Calculated properties

Crystal, Symmetry, Case, Theory, Theoretical band gap [eV], observed
bulk Janus 2H-MoSSe, -, "2D sheet, 3 layers", HSE06@PBE, 0.7, "MoSSe (P3m1): band gap 1.96 eV (film, 1 layer, 13 K, scanning tunnelling spectroscopy)"
cubic MgAg2Zn, Fm-3m, -, BLYP, 0.0, -
monoclinic ScPtAg, P21/m, -, r²SCAN+D3(BJ)+SOC, 0.0, -
tetragonal Au8Ag(110) slab, I4/mmm, 6.1 Å film, WC, 0.0, -